Simulation summary

formula, symmetry, case, functional, remark, result, lab value
zircon-type hafnium silicate, -, "(110) surface, 7.0 Å film", PET-OMat-S+D3(BJ) (machine-learned potential), -, surface energy 1.57 J/m², -
Fe2GeS2Se, Pc, -, DFT (PBEsol), -, formation energy -0.53 eV per atom, -
ordered Sn0.5Ge0.5, "P3m1, #156", "(11-20) surface, 6.5 Å film, hydrogen-capped", DFT-LDA, -, electron affinity 4.01 eV, -
Mg3SSe2, "I-4m2, #119", "(100) surface, 8.3 Å film", DFT (PBEsol), -, surface energy 0.53 J/m², -
NbVMoO8, "Cm, #8", "F(O) (site 5 of 8), 6.25% F", vdW-DF-cx, doubtful: the cell isn't fully relaxed, net spin moment of the cell 0.339 μB; largest spin moment on one atom 0.108 μB, -
gamma-TiCu, P4/nmm, "(100) surface, 6.2 Å film", DFT (PBE), doubtful: it includes the strain energy of another functional's geometry, surface energy 1.99 J/m², -
ordered NbAs0.5P0.5, "Imm2, #44", "(010) surface, 8.5 Å film", DFT (PBEsol), -, mean distance to the nearest neighbour 2.506 Å; distance between the film's outermost nuclei 7.031 Å; shortest distance between two atoms 2.450 Å, -
Sr2TiSnO6, "Fm-3m, #225", -, PET-MAD-S 1.6 (machine-learned potential), doubtful: the cell and its end members may not have kept one structure, energy of mixing from SrTiO3 and SrSnO3 in the Pm-3m structure -4.898 meV/atom, -
ε-indium(III) sulfide, -, "(0001) surface, 8.8 Å film", DFT (PBEsol), -, surface energy 0.10 J/m², -
Pt3Se4Te2, "P3m1, #156", -, PBE+D3(BJ), -, formation energy -0.37 eV per atom, -
MnBi2Te4, -, "sheet, under +0.8% of biaxial strain in its plane", DFT (PBEsol), -, ionization energy 4.71 eV, -
TiNbO4, P-421m, "neutral Ti-on-Nb antisite, 24-atom cell", DFT (PBE), doubtful, density of states within about 0.4 eV of the Fermi level 0.446 states/eV per atom; spin polarisation near the Fermi level 33.90 %; net spin moment of the cell 2.083 μB; largest spin moment on one atom 0.228 μB, -
cubic perovskite CaSnO3, Pm-3m, -, r2SCAN+D3(BJ), -, shear modulus (Hill average) 95.78 GPa; Young's modulus (Hill average) 243.7 GPa; elastic constant C11 347.1 GPa; elastic constant C12 93.73 GPa; elastic constant C44 79.35 GPa; Poisson's ratio (Hill average) 0.272, "CaSnO3 (Pnma): shear modulus = 89.3 GPa (powder, ultrasonic interferometry)"
V2TaNbO8, Pm, -, r2SCAN+rVV10, -, density of states within about 0.4 eV of the Fermi level 0.354 states/eV per atom; spin polarisation near the Fermi level 70.00 %; largest spin moment on one atom 1.687 μB, -
ordered FeSe0.5Te0.5, "P4/nmm, #129", -, DFT-LDA, -, magnetic moment 1.07 μB per atom, -
ordered Sc0.6In0.4N, "Immm, #71", "(010) surface, 4.5 Å film", r2SCAN meta-GGA, -, mean distance to the nearest neighbour 2.193 Å; distance between the film's outermost nuclei 2.384 Å; shortest distance between two atoms 2.105 Å, -